SiGe (space group No. 4), 4:4 superlattice by Tersoff (force field) -> volume 20 Å³ per atom
HfGe (space group No. 62) by SevenNet-l3i5 (machine-learned potential) -> volume 18 Å³ per atom
InSe (space group Pnnm) by SevenNet-l3i5 (machine-learned potential) -> volume 29 Å³ per atom
LaYPt4Ga4 (space group P4/nmm), 2 + 2 superlattice by SevenNet-0 (machine-learned potential) -> volume 19 Å³ per atom
FeMoCoPt (space group No. 123), 2:2 superlattice by BEEF-vdW (remark: doubtful) -> volume 14 Å³ per atom
SrCo₂Ga (space group No. 59) by r2SCAN -> volume 20 Å³ per atom
AgAlO₂ (space group No. 194) by OFR2 -> volume 11 Å³ per atom; vs experiment: volume 11.09 Å³/atom (diffraction)
Na₂SrCaSb₂ (space group No. 115), 1:1 superlattice by HSE06 -> volume 35 Å³ per atom